Crystal  Symmetry  System  observed  Method  Remark  Result
trigonal SrGaGeH  P3m1, No. 156  +1% biaxial strain in the (0001) plane  -  MS2  -  strain energy per atom 1.559 meV per atom; half-trace of the in-plane stress tensor (compression negative) 1.542 GPa
β-potassium bismuth sulfide  -  -  -  PET-OMAD-S (machine-learned potential)  without LO-TO splitting  top zone-centre optical mode 246 cm-1
Heusler YAu2In  Fm-3m, No. 225  -  -  PET-OMAD-S (machine-learned potential)  without LO-TO splitting  top zone-centre optical mode 152 cm-1
trigonal MgBe2P2  P-3m1, No. 164  -  -  GGA-PBEsol  -  volume 14.1 Å³ per atom
rock-salt tantalum monocarbide  -  -  volume = 11.04 Å³/atom (diffraction)  r²SCAN  -  volume 11.1 Å³ per atom
tetragonal Hf3TiN4  P4/mmm, No. 123  -  -  DFT-LDA  -  theoretical electronic band gap 0.00 eV
LiGaSe2  I-42d  -  -  DFT-LDA  -  directional harmonic mean hole mass ⟨1/m_h*⟩⁻¹ 0.414 mₑ; VRH shear modulus G 17.67 GPa; VRH Young's modulus 46.62 GPa; elastic stiffness constant C11 58.50 GPa; elastic stiffness constant C12 29.91 GPa
hexagonal LiBaAs  P-6m2, No. 187  at 1.5 GPa  -  GW (G₀W₀@PBE)  -  theoretical electronic band gap 1.10 eV
aluminum nitride (AlN)  -  +1% uniaxial strain along [11-20]  -  GGA-PBEsol  -  average transverse strain -0.259 %
Ge2SiC  P-4m2  +3% biaxial strain in the (001) plane  -  GGA-PBEsol  -  elastic stiffness constant C33 170.2 GPa; elastic stiffness constant C44 90.85 GPa; strain energy per atom 17.54 meV per atom; half-trace of the in-plane stress tensor (compression negative) 5.544 GPa; Hill-averaged Poisson ratio 0.196; polycrystalline longitudinal elastic wave velocity v_l 6.429 km/s
Hf2TiC2N  P-3m1  -  -  GGA-PBEsol  -  electronic DOS in a window of about ±0.2 eV centered on the Fermi energy 0.179 states/eV per atom; VRH shear modulus G 202.2 GPa; VRH Young's modulus 483.3 GPa; elastic stiffness constant C11 528.7 GPa; elastic stiffness constant C12 132.3 GPa; elastic stiffness constant C13 134.2 GPa
hexagonal LiAgGe  P63/mmc, No. 194  -  -  r²SCAN  -  volume 16.8 Å³ per atom
L12 Pt3Sn  -  at 4 GPa  -  GGA-PBEsol  -  theoretical electronic band gap 0.00 eV
rhombohedral calcium cyanamide (CaCN2)  R-3m, No. 166  -  -  GGA-PBEsol  doubtful: the k-mesh, or the interpolation on it, may be too coarse  average linear thermal expansion coefficient at 300 K 9.140 ppm/K; linear thermal expansion coefficient perpendicular to the c axis at 300 K 13.48 ppm/K; linear thermal expansion coefficient parallel to the c axis at 300 K 0.457 ppm/K; Grüneisen coefficient at a temperature of 300 K 0.958
NbAsP  Cm  -  -  GGA-PBEsol  -  D_calc 6.609 g/cm3; average nearest-neighbor distance ⟨d_NN⟩ 2.510 angstrom; cell parameter a 9.091 angstrom; length of lattice vector b 3.300 angstrom; cell length c 7.639 angstrom; cell angle beta (conventional cell) 119.3 °
rock-salt TiN  Fm-3m  at 3 GPa  TiN (Fm-3m) at ambient pressure: plasma energy = 7 eV  GGA-PBE  -  electronic DOS in a window of about ±0.2 eV centered on the Fermi energy 0.402 states/eV per atom; mean Fermi velocity ⟨v_F⟩ 7.308 10⁵ m/s; free-carrier plasma energy averaged over all directions 7.941 eV; ρ_0λ averaged over transport directions 5.922 10⁻¹⁶ Ω m²
beta-brass (CuZn)  -  -  -  r²SCAN  -  electronic DOS in a window of about ±0.2 eV centered on the Fermi energy 0.236 states/eV per atom; mean Fermi velocity ⟨v_F⟩ 14.01 10⁵ m/s; free-carrier plasma energy averaged over all directions 9.883 eV; ρ_0λ averaged over transport directions 7.086 10⁻¹⁶ Ω m²
cubic AlGa3Sb4  P-43m, No. 215  -  -  DFT-LDA  -  E_mix (ref. GaSb and AlSb, both F-43m) 3.361 meV per atom
trigonal BV2  P-3m1, No. 164  -  -  PET-OMAD-S (machine-learned potential)  -  VRH shear modulus G 55.39 GPa; VRH Young's modulus 151.5 GPa; elastic stiffness constant C11 336.8 GPa; elastic stiffness constant C12 113.6 GPa; elastic stiffness constant C13 114.5 GPa; elastic stiffness constant C33 360.5 GPa
trigonal Ga2BP3  P3m1, No. 156  -  -  GW (G₀W₀@PBE)  -  theoretical electronic band gap 1.54 eV
α-germanium monotelluride  -  at 2 GPa  GeTe (Fm-3m) at ambient pressure: volume = 27.16 Å³/atom (diffraction)  GGA-PBEsol  -  volume 25.2 Å³ per atom
aluminum arsenide (AlAs)  -  -3% uniaxial strain along [110]  unstrained AlAs (F-43m): band gap = 2.16 eV (approximate)  HSE06@PBE  -  theoretical electronic band gap 1.82 eV
cubic cadmium(II) fluoride  -  at 6 GPa  -  WC  -  directional harmonic mean hole mass ⟨1/m_h*⟩⁻¹ 2.793 mₑ
FeSi-type PtAl  -  at 1.5 GPa  PtAl (B20, P213) at ambient pressure: a = 4.855 Å; PtAl (P213) at ambient pressure: density = 12.8 g/cm³ (X-ray)  GGA-PBEsol  -  cell parameter a 4.856 angstrom; D_calc 12.88 g/cm3; average nearest-neighbor distance ⟨d_NN⟩ 2.591 angstrom; shortest Al nearest-neighbour distance 2.591 angstrom; longest center-to-vertex distance in the Al coordination polyhedron 2.606 angstrom; change in cell volume -0.727 %
alpha-magnesium antimonide  -  +2% uniaxial strain along [11-20], other dimensions held  unstrained Mg3Sb2 (P-3m1): band gap = 0.82 eV (0 K)  WC  doubtful: the gap is so narrow that the bands may be crossed or inverted  theoretical electronic band gap 0.02 eV
tetragonal MoRuN  P4/nmm, No. 129  on the lattice of TaRuN  -  TPSS  -  theoretical electronic band gap 0.00 eV
trigonal WSiC2  P3m1, No. 156  -  -  GGA-PBEsol  -  volume 11.5 Å³ per atom
tetragonal Zn2STe  P-4m2, No. 115  +1.2% biaxial strain in the (001) plane  -  Stillinger-Weber (force field)  -  strain energy per atom 2.685 meV per atom; half-trace of the in-plane stress tensor (compression negative) 1.442 GPa
hexagonal ScAuO2  P63/mmc, No. 194  -  -  revTPSS  -  volume 13.9 Å³ per atom
orthorhombic TaMoN2  Pmm2, No. 25  -  -  r²SCAN  -  formation energy from the elements -0.88 eV/atom
tetragonal MoRuNiAl  P4mm, No. 99  -  -  SCAN  -  electronic DOS in a window of about ±0.2 eV centered on the Fermi energy 0.703 states/eV per atom; mean Fermi velocity ⟨v_F⟩ 3.874 10⁵ m/s; free-carrier plasma energy averaged over all directions 4.940 eV; in-plane Drude plasma frequency 5.469 eV; free-carrier plasma energy in the c direction 3.662 eV; ρ_0λ averaged over transport directions 8.835 10⁻¹⁶ Ω m²
BeZnS2  P-4m2  +1% uniaxial strain along [100]  -  GGA-PBEsol  -  directional harmonic mean hole mass ⟨1/m_h*⟩⁻¹ 0.432 mₑ; VRH shear modulus G 46.43 GPa; VRH Young's modulus 118.2 GPa; strain energy per atom 0.493 meV per atom; uniaxial stress (tension positive) 1.190 GPa